Computed values

Within PBEsol+D3(BJ), Mg3PBr3 (space group Pm) is found to have a calculated energy band gap of 1.9 eV.

Au4Ca4Bi3Sb (space group P-43m) was studied in PBEsol, where its atomic volume equals 26 Å³/atom.

Within PET-MAD-S 1.6 (machine-learned potential), As2Ga6InN5 (space group R3m, no. 160) is found to have an atomic volume of 15 Å³/atom.

Within GFN1-xTB (tight binding), Al6AsNP4 (space group P3m1, no. 156) is found to have a Hill-averaged shear modulus GH of 33.41 GPa, a modulus of elasticity (Hill average) of 86.59 GPa, a C11 of 123.8 GPa, a C12 of 50.80 GPa, a C13 of 38.10 GPa and a C33 of 134.9 GPa.

Within HSE06, GeO4Zn2 (space group Cmmm, no. 65) is found to have an atomic volume of 10 Å³/atom. Experiment gives GeO4Zn2 (R-3) a volume of 13.41 Å³/atom (diffraction).

Pb3Se2Te (space group P21/m, no. 11) was studied in HSE12s, where its calculated energy band gap equals 0.9 eV.

AlAsB2PSb (space group Cm, no. 8) was studied in PBEsol, where its K0 equals 101 GPa.

LiO3Ta (space group Cmmm, no. 65) was studied in SevenNet-l3i5 (machine-learned potential), where its enthalpy of formation equals -2.5 eV/atom. Experimentally, LiO3Ta (hexagonal, R3c) has a formation enthalpy of -1419.2 kJ/mol (298 K).

double perovskite Ba2InO6Sb was studied in HISS+SOC, where its atomic volume equals 14 Å³/atom.

Within HISS, BaS8Sn2Sr3 (space group C2, no. 5) is found to have a mh* (harmonic average over directions) of 0.745 m_0 and a mixing enthalpy with respect to Ama2 Sr2SnS4 and Ama2 Ba2SnS4 of 0.034 meV/atom.

CoMn2Sn (space group F-43m, no. 216) (+2% biaxial strain in the (111) plane, other dimensions held) was studied in AM05, where its electronic density of states near the Fermi level (within about 0.2 eV) equals 1.187 states/eV per atom and its mean Fermi speed equals 2.256 10⁵ m/s.

HfTiMnCo (space group P4mm) was studied in PBEsol (remark: without LO-TO splitting), where its top zone-centre optical mode equals 308 1/cm.